According to DFT (LDA), Ag2CoSn in Pm (no spin) has a density of states within about 0.4 eV of the Fermi energy of 0.750 states/eV per atom.
According to DFT (LDA), Ni5Ge3 in C2/c (at 20 GPa) has a density of states within about 0.4 eV of the Fermi energy of 0.482 states/eV per atom.
According to DFT-PBEsol, Co3Pt3Al2 in Fmmm (spins alternating (001) planes) has a density of states within about 0.4 eV of the Fermi energy of 1.160 states/eV per atom, a largest single-site spin moment (m_max) of 1.193 Bohr magnetons and an energy relative to the ferromagnetically initialized state of 27.64 meV per Co atom.
At the DFT-PBEsol level, W2GeSi3 in Aem2 shows a density of states within about 0.4 eV of the Fermi energy of 0.149 states/eV per atom.
At the DFT (r2SCAN) level, HfW2CN2 in P3m1 (at 2 GPa) shows a density of states within about 0.4 eV of the Fermi energy of 0.430 states/eV per atom.
Measurements on Mn3ZnC (Pm-3m) find an ordered moment of 1.3 μB (powder, for Mn, 295 K, neutron diffraction). At the DFT-PBE level, cubic antiperovskite Mn3ZnC (spins ferromagnetic) shows a density of states within about 0.4 eV of the Fermi energy of 0.761 states/eV per atom, a spin polarization ratio near the Fermi energy of -33.05 % and a largest single-site spin moment (m_max) of 2.336 Bohr magnetons.
According to r²SCAN+SOC, W2NbCrN4 in P3m1 (-2% biaxial strain in the (0001) plane) has a density of states within about 0.4 eV of the Fermi energy of 0.434 states/eV per atom.
According to DFT-PBEsol, NbTa5C6 in P-3m1 has a density of states within about 0.4 eV of the Fermi energy of 0.309 states/eV per atom.
According to TPSS, HfCrN2 in P-6 (remark: not the ground state; doubtful) has a density of states within about 0.4 eV of the Fermi energy of 0.453 states/eV per atom.
At the PBE+D3(BJ) level, Ta2WMoS8 in Cm shows a density of states within about 0.4 eV of the Fermi energy of 0.413 states/eV per atom.
According to DFT (LDA), IrCo2NiSi8 in C2/m has a density of states within about 0.4 eV of the Fermi energy of 0.289 states/eV per atom.
According to DFT-PBE, Co4GeSi3 in P21 (+1.5% uniaxial strain along [001]) has a density of states within about 0.4 eV of the Fermi energy of 0.386 states/eV per atom.
At the optB88-vdW level, LaRu4P12 in Im-3 (-1.5% biaxial strain in the (001) plane, other dimensions held) shows a density of states within about 0.4 eV of the Fermi energy of 0.175 states/eV per atom, a strain energy of 8.704 meV/atom and a mean in-plane normal stress in the tension-positive convention of -6.066 GPa.
According to DFT-PBE, Mn2AuGa in P4/mmm has a density of states within about 0.4 eV of the Fermi energy of 0.595 states/eV per atom and a largest single-site spin moment (m_max) of 3.513 Bohr magnetons.
According to DFT-PBE, La3Ta2N3O4 in I-4m2 has a density of states within about 0.4 eV of the Fermi energy of 0.266 states/eV per atom.
According to DFT (r2SCAN), LiFe2ZnAs2 in Pmma has a density of states within about 0.4 eV of the Fermi energy of 0.529 states/eV per atom.